Simulation summary

formula	space group	case	theory	remark	result	experimental value
wurtzite ZnS	P6$_{3}$mc, hexagonal	-	PET-OMat-S (machine-learned potential)	-	shear modulus (Hill average) 34.83 GPa; Young's modulus (Hill average) 90.18 GPa; elastic constant C11 122.9 GPa; elastic constant C12 54.38 GPa; elastic constant C13 41.34 GPa; elastic constant C33 138.3 GPa	shear modulus = 33.3 GPa (single crystal), Young's modulus = 87.3 GPa (single crystal), C11 = 131.2 GPa, C12 = 66.3 GPa, C13 = 50.9 GPa, C33 = 138 GPa (single crystal, ultrasonic)
ordered ScGa$_{0.5}$Al$_{0.5}$O$_{3}$	Cm, monoclinic	-	GGA-PBE	-	mean electron effective mass 0.46 electron masses	-
HfNbSeSTe2	-	sheet	LDA	-	work function 5.0 eV	-
NiCo$_{2}$Ru	P4/mmm, tetragonal	-	MACE-MPA-0 (machine-learned potential)	-	volume 12 Å³ per atom	-
ordered Ge$_{0.5}$Sn$_{2.5}$N$_{4}$	Pm, monoclinic	-	mBJ	-	mean electron effective mass 0.20 electron masses	-
GeSSe	-	nanosheet	PET-MAD-S 1.6+D3(BJ) (machine-learned potential)	-	mean in-plane Young's modulus of the sheet 60.27 N/m	-
ordered LaTa$_{0.5}$Nb$_{0.5}$N$_{2}$	P$\bar{6}$m2, hexagonal	-	TPSS	-	density of states within about 0.2 eV of the Fermi level 0.152 states/eV per atom	-
Ni$_{2}$FeCo	P4mm, tetragonal	+1% strain applied along the [001] axis	EAM (force field)	-	volume 11 Å³ per atom	-
zeta-Fe2N-type W$_{2}$C	-	+1.6% strain applied along the [001] axis	PET-OMat-S (machine-learned potential)	without LO-TO splitting	highest zone-center phonon frequency 700 cm⁻¹	-
Ga$_{9}$In$_{2}$YN$_{12}$	P1, triclinic	biaxially strained by -3% in the (010) plane	r2SCAN+rVV10	-	calculated band gap 1.6 eV	-
In$_{2}$GeSiO$_{7}$	Cm, monoclinic	biaxially strained by +1.2% in the (001) plane	PBE+D3	-	mean electron effective mass 0.29 electron masses	-
MoSnSrO$_{6}$	P312, trigonal	-	GGA-PBEsol	-	mean electron effective mass 0.69 electron masses	-
Pt$_{3}$IrGe$_{2}$Si$_{2}$	Pm, monoclinic	-	MACE-MPA-0 (machine-learned potential)	without LO-TO splitting	highest zone-center phonon frequency 364 cm⁻¹	-
CuCaOS	Pmmm, orthorhombic	under 20 GPa	GGA-PBEsol	-	volume 13 Å³ per atom	-
TiO$_{2}$	P3$_{2}$21, trigonal	biaxially strained by +1.6% in the (0001) plane	GGA-PBE	doubtful	hole mass (harmonic mean over directions) 1.620 m_e	unstrained TiO2 (anatase, I41/amd): hole mass = 0.8 m_e (298 K)
TlNaF2	R-3m	on the lattice of KNaF2	GGA-PBEsol	-	lowest optical phonon at the zone centre (negative if imaginary) 66.33 cm⁻¹	-
NaScSn2O6	C2/m	-	GGA-PBE	-	mean electron effective mass 0.38 electron masses	-
ordered In$_{0.5}$Al$_{0.5}$N	R3m, rhombohedral	+1.6% strain applied along the [0001] axis	PBE0	-	calculated band gap 2.0 eV	In0.5Al0.5N (alloy, wurtzite, P63mc): optical gap = 2.56 eV (film, sputtered on sapphire, degenerate n-type 10^20-10^21 cm-3, Burstein-Moss shifted)
Ga$_{6}$Te$_{3}$Se$_{2}$S	-	nanosheet, uniaxial strain ε$_{xx}$ = +1.5%, x ∥ shortest lattice vector	PBE0	doubtful	electron affinity 3.9 eV	-
HfPb$_{3}$F$_{10}$	Pmmm, orthorhombic	-	LDA	doubtful: it includes the strain energy of another functional's geometry	formation energy -2.9 eV per atom	-
Si7C4Ge3	R3m	-2.25% biaxial strain in the (0001) plane	GGA-PBE	-	lattice constant a 3.231 Å; lattice constant c 63.81 Å; density 3.993 g/cm³; mean distance to the nearest neighbour 2.006 Å; shortest distance from Ge to its first shell of neighbours 2.317 Å; longest distance from Ge to its first shell of neighbours 2.427 Å	-
HgAgS	Cmcm, orthorhombic	-	GGA-PBEsol	-	density 7.570 g/cm³; mean distance to the nearest neighbour 2.450 Å; lattice constant a 5.272 Å; lattice constant b 8.131 Å; lattice constant c 6.970 Å; mean distance from the Hg site to its 3 nearest neighbours 2.748 Å	-
ordered Ge$_{0.25}$Si$_{0.75}$	P$\bar{4}$m2, tetragonal	biaxially strained by +1.2% in the (100) plane	GFN1-xTB (tight binding)	without LO-TO splitting	highest zone-center phonon frequency 428 cm⁻¹	Ge0.25Si0.75 (diamond-type random alloy, Fd-3m): highest zone-centre phonon = 502 cm⁻¹ (film, 300 K, Raman scattering)
PbZrO3	Amm2	+2% uniaxial strain along [010]	r²SCAN	-	mean electron effective mass 0.36 electron masses	-